| compound | symmetry | case | theory | remark | result | experimental value |
|---|---|---|---|---|---|---|
| monoclinic Zn₃Mo₂O₉ | P2₁/m | - | vdW-DF2 | - | computed maximum gap around the Fermi energy 2.987 eV; computed occupied-unoccupied gap 2.987 eV | - |
| rhombohedral Ba₃V₂O₈ | R-3m | - | DD-RSH-CAM+SOC | - | computed maximum gap around the Fermi energy 7.389 eV; computed occupied-unoccupied gap 7.389 eV | optical gap 4.0 eV (rhombohedral, fundamental absorption boundary, optical absorption) |
| monoclinic Cs₄CdZnPb₂ | C2/m | Hg substituting for Zn (HgZn), substituted fraction x = 1/4 | HSE06 | - | computed maximum gap around the Fermi energy 0.679 eV; computed occupied-unoccupied gap 0.679 eV | - |
| Fr2Se3 | Cc | neutral He interstitial, 30-atom cell | PBEsol | - | computed maximum gap around the Fermi energy 0.699 eV; computed occupied-unoccupied gap 0.699 eV | - |
| orthorhombic BaCaSn₂O₆ | Pmn2₁ | - | RS-DDH | - | computed maximum gap around the Fermi energy 3.996 eV; computed occupied-unoccupied gap 3.996 eV | - |
| trigonal Ba₃ZrTi₂O₉ | P-3m1 | - | revM06 | - | computed maximum gap around the Fermi energy 5.654 eV; computed occupied-unoccupied gap 5.654 eV | - |
| β-GaSe | - | Pd substituting for Ga (PdGa), substituted fraction x = 1/16 | HSE06+D3(BJ) | doubtful: a missing or small moment may come from starting with too little spin, or none | computed maximum gap around the Fermi energy 0.659 eV; total spin magnetic moment of the cell 0.000 Bohr magnetons; highest spin magnetic moment among all atomic sites 0.000 Bohr magnetons | undoped GaSe (P63/mmc): band gap 2.0 eV |
| SbTeBr | C2/m | As substituting for Te, 1 in 12 | rVV10 | - | computed maximum gap around the Fermi energy 0.587 eV; computed occupied-unoccupied gap 0.000 eV | - |
| CaGa2As2 | P63/mmc | In substituting for Ga, 1 in 28 | r2SCAN | - | computed maximum gap around the Fermi energy 0.268 eV; computed occupied-unoccupied gap 0.268 eV | - |
| monoclinic RaMn₂O₃ | C2/m | - | HSE06 | - | computed maximum gap around the Fermi energy 2.548 eV; computed occupied-unoccupied gap 2.548 eV; highest spin magnetic moment among all atomic sites 4.245 Bohr magnetons | - |
| trigonal Ga₆PAs₅ | P31m | neutral Ga vacancy (VGa) (site 3 of 3), 36-atom supercell | sX-LDA | - | computed maximum gap around the Fermi energy 0.621 eV; total spin magnetic moment of the cell 1 Bohr magnetons; highest spin magnetic moment among all atomic sites 0.137 Bohr magnetons | - |
| post-perovskite NaZnF3 | Cmcm | neutral H interstitial, 30-atom cell | HSE06 | - | computed maximum gap around the Fermi energy 6.024 eV; computed occupied-unoccupied gap 0.000 eV | - |
| monoclinic In₄Ga₃BP₈ | P2 | - | HSE06 | - | computed maximum gap around the Fermi energy 1.582 eV; computed occupied-unoccupied gap 1.582 eV | - |
| orthorhombic Na₂Ga₂GeS₆ | Fdd2 | neutral Na self-interstitial (Naᵢ), 44-atom supercell | B3PW91 | - | computed maximum gap around the Fermi energy 2.451 eV; computed occupied-unoccupied gap 1.392 eV; total spin magnetic moment of the cell 1 Bohr magnetons; highest spin magnetic moment among all atomic sites 0.196 Bohr magnetons | undoped Na2Ga2GeS6 (orthorhombic, Fdd2): band gap 3.29 eV |
| α-WO₃ | P4/ncc | - | HSE06 | - | computed maximum gap around the Fermi energy 2.088 eV; computed occupied-unoccupied gap 2.088 eV | WO3 (monoclinic, P21/c): band gap 2.8 eV |
| triclinic SrLaCuSe₃ | P-1 | neutral Cu vacancy (VCu), 36-atom supercell | r2SCAN | - | computed maximum gap around the Fermi energy 1.068 eV; computed occupied-unoccupied gap 0.000 eV | - |
| monoclinic Mg₂Pb₂SnS₅ | C2/m | Na substituting for Mg (NaMg), substituted fraction x = 1/6 | optB88-vdW | - | computed maximum gap around the Fermi energy 0.509 eV; computed occupied-unoccupied gap 0.000 eV | - |
| rhombohedral K₄ZnAsP | R3m | - | r2SCAN | - | computed maximum gap around the Fermi energy 1.220 eV; computed occupied-unoccupied gap 1.220 eV | - |
| hexagonal MgCdZnSe₃ | P6₃mc | - | DD-RSH-CAM | - | computed maximum gap around the Fermi energy 2.698 eV; computed occupied-unoccupied gap 2.698 eV | - |
| monoclinic MgSnZn₂O₄ | Cm | - | HSE06 | - | computed maximum gap around the Fermi energy 2.343 eV; computed occupied-unoccupied gap 2.343 eV | - |
| trigonal GaAlBP₃ | P3m1 | neutral Al antisite on the B site (AlB), 54-atom supercell | LDA | - | computed maximum gap around the Fermi energy 0.773 eV; computed occupied-unoccupied gap 0.773 eV | - |
| triclinic La₂ZnO₄ | P-1 | Se substituting for O (SeO) (site 4 of 4), substituted fraction x = 1/16 | HSE06 | - | computed maximum gap around the Fermi energy 4.038 eV; computed occupied-unoccupied gap 4.038 eV | - |
| 3R delafossite YCuO₂ | - | Si substituting for O (SiO), Si doping level: 6.25% | HSE06 | - | computed maximum gap around the Fermi energy 1.050 eV; computed occupied-unoccupied gap 1.050 eV; total spin magnetic moment of the cell 2 Bohr magnetons; highest spin magnetic moment among all atomic sites 0.372 Bohr magnetons | undoped YCuO2 (phase not stated): optical gap 3.5 eV |
| PdCl2 | - | sheet | HSE06 | - | computed maximum gap around the Fermi energy 2.579 eV; computed occupied-unoccupied gap 2.579 eV | - |
| tetragonal RbCaF₃ | P4/mbm | Sr substituting for Rb (SrRb), substituted fraction x = 1/6 | PBEsol | - | computed maximum gap around the Fermi energy 6.285 eV; computed occupied-unoccupied gap 0.000 eV | undoped RbCaF3 (perovskite, Pm-3m): band gap 10.8 eV (impurity luminescence excitation spectrum) |
| tetragonal Mg₃Ga₂Si₃N₈ | P-4 | neutral Ga vacancy (VGa) (site 1 of 2), 32-atom supercell | HSE06 | - | computed maximum gap around the Fermi energy 1.419 eV; computed occupied-unoccupied gap 0.600 eV; total spin magnetic moment of the cell 3 Bohr magnetons; highest spin magnetic moment among all atomic sites 0.499 Bohr magnetons | - |
| wurtzite CdSe | - | Ti substituting for Cd (TiCd), Ti doping level: 12.5% | PBEsol | doubtful: the moment doesn't fit the electron count, so bands are partly filled on this k-mesh | computed maximum gap around the Fermi energy 0.902 eV; computed occupied-unoccupied gap 0.000 eV | undoped CdSe (hexagonal, P63mc): band gap 1.7 eV |
| triclinic MgCd₄S₃Se₂ | P1 | neutral Se vacancy (VSe) (next to 2 Cd and 2 Mg), 30-atom supercell | r2SCAN | - | computed maximum gap around the Fermi energy 1.777 eV; computed occupied-unoccupied gap 1.777 eV | - |
| monoclinic Ga₆AlAs₇ | C2 | neutral Ga antisite on the As site (GaAs) (site 1 of 4), 56-atom supercell | HSE06 | - | computed maximum gap around the Fermi energy 1.031 eV; computed occupied-unoccupied gap 0.000 eV | - |
| rhombohedral Ga₂Al₃PAs₄ | R3m | Be substituting for Al (BeAl) (site 2 of 3), substituted fraction x = 1/21 | r2SCAN | - | computed maximum gap around the Fermi energy 1.585 eV; computed occupied-unoccupied gap 0.000 eV | - |
| Ba4Hf3TiO12 | Amm2 | neutral Hf-on-Ba antisite (site 1 of 2), 40-atom cell | HISS | - | computed maximum gap around the Fermi energy 2.299 eV; computed occupied-unoccupied gap 0.000 eV; total spin magnetic moment of the cell 2 Bohr magnetons; highest spin magnetic moment among all atomic sites 0.675 Bohr magnetons | - |
| trigonal FrCu₃S₂ | P-3m1 | - | mBEEF | - | computed maximum gap around the Fermi energy 2.103 eV; computed occupied-unoccupied gap 2.103 eV | - |